| formula | symmetry | case | theory | remark | result | measured |
|---|---|---|---|---|---|---|
| KBaMo<sub>6</sub>S<sub>6</sub> | P-6 | - | PET-OMAD-S (machine-learned potential) | - | shear modulus (Hill average) 24.30 GPa; Young's modulus (Hill average) 62.10 GPa; elastic constant C11 55.61 GPa; elastic constant C12 27.09 GPa; elastic constant C13 16.06 GPa; elastic constant C33 258.5 GPa | - |
| La2Cu3ZnSn4 | P-4m2 | +1.5% biaxial strain in the (001) plane, other dimensions held | GGA-PBEsol | - | density of states within about 0.2 eV of the Fermi level 0.284 states/eV per atom; energy relative to the unstrained cell 4.917 meV/atom; mean in-plane stress, positive in tension 2.544 GPa | - |
| Au<sub>2</sub>GeSe<sub>3</sub> | P31m | - | TASK | - | density of states within about 0.4 eV of the Fermi level 0.452 states/eV per atom | - |
| ZrCoAs | P4/nmm | - | r²SCAN | - | density 7.041 g/cm³; mean distance to the nearest neighbour 2.571 Å; lattice constant a 4.370 Å; lattice constant c 5.559 Å; mean distance from the Co site to its 8 nearest neighbours 2.591 Å | - |
| C<sub>40</sub>H<sub>24</sub>S<sub>2</sub> | P-1 | 2 GPa | MN12-SX | - | calculated band gap 1.0 eV | C40H24S2 (P-1): optical gap = 1.81 eV (film, UV-vis absorption onset) |
| Fr<sub>2</sub>PdH<sub>4</sub> | I4/mmm | - | r2SCAN+rVV10 | doubtful | hole mass (harmonic mean over directions) 5.050 m_e | - |
| CuHg<sub>2</sub>AlSe<sub>4</sub> | Cm | uniaxially strained by +2% along [001], zero transverse strain | HSE | - | calculated band gap 0.6 eV | - |
| YZnPTe | R-3m | - | HSE06+D3 | - | density 5.146 g/cm³; mean distance to the nearest neighbour 2.698 Å; lattice constant a 4.110 Å; lattice constant c 41.40 Å; mean distance from the Te site to its 3 nearest neighbours 2.927 Å | - |
| Hg6STe5 | P3m1 | - | r²SCAN | - | reflectance at 589 nm 33.36 %; refractive index at 589 nm 3.486; extinction coefficient at 589 nm 0.894; refractive index at 193 nm 1.516; extinction coefficient at 193 nm 1.958 | - |
| NiPd5Si3 | I-4m2 | - | r²SCAN | - | volume 15 Å³/atom | - |
| Si<sub>2</sub>GeC<sub>3</sub> | Cm | (100) in-plane biaxial strain of -1.6% | GFN1-xTB (tight binding) | - | mean electron mass 0.71 m_e | - |
| V<sub>6</sub>RuPd | Pm-3 | - | MACE-MPA-0 (machine-learned potential) | - | bulk modulus 186 GPa | - |
| MoRuSi | P-6m2 | - | GGA-PBEsol | - | density of states within about 0.2 eV of the Fermi level 0.380 states/eV per atom; mean Fermi velocity 5.243 10⁵ m/s; shear modulus (Hill average) 101.3 GPa; Young's modulus (Hill average) 270.1 GPa; elastic constant C11 457.7 GPa; elastic constant C12 300.0 GPa | - |
| HgAs<sub>2</sub> | Pna2<sub>1</sub> | - | LAK | doubtful: it includes the strain energy of another functional's geometry | energy of formation 0.2 eV/atom | - |
| Fe<sub>3</sub>Cu<sub>2</sub> | P-3m1 | - | r²SCAN | - | density of states within about 0.2 eV of the Fermi level 0.789 states/eV per atom; spin polarisation near the Fermi level -65.89 %; largest spin moment on one atom 2.957 μB | - |
| Fe2Mn2Pd3 | R3m | - | GGA-PBEsol | not the ground state | density 9.481 g/cm³; mean distance to the nearest neighbour 2.580 Å; lattice constant a 2.718 Å; lattice constant c 44.41 Å; mean distance from the Mn site to its 12 nearest neighbours 2.660 Å | - |
| MgIr<sub>2</sub>Se<sub>6</sub> | Cmmm | - | MACE-MPA-0 (machine-learned potential) | without LO-TO splitting | top optical phonon 296 cm-1 | - |
| AlB<sub>5</sub>N<sub>6</sub> | P3m1 | (10-10) in-plane biaxial strain of -1.2% | GW (G₀W₀@PBE) | - | calculated band gap 5.0 eV | - |
| SrPtPb | P-6m2 | - | MACE-MPA-0 (machine-learned potential) | - | bulk modulus 46 GPa | - |
| C<sub>4</sub>H<sub>20</sub>Cl<sub>6</sub>Ir<sub>2</sub>O<sub>6</sub> | P-1 | uniaxial strain ∥ [100]: -3% | HSE06+D3 | - | volume 11 Å³/atom | - |
| γ-MoC | - | - | BEEF-vdW | - | volume 10 Å³/atom | - |
| Ti<sub>4</sub>FePd<sub>3</sub> | P4/mmm | - | EAM (force field) | - | lowest optical phonon at the zone centre (negative if imaginary) 60.38 cm⁻¹ | - |
| CrRu<sub>8</sub> | I4/mmm | - | PET-OMat-S (machine-learned potential) | - | lowest optical phonon at the zone centre (negative if imaginary) 122.0 cm⁻¹ | - |
| MoNi<sub>8</sub> | I4/mmm | - | GGA-PBEsol | - | volume 11 Å³/atom | - |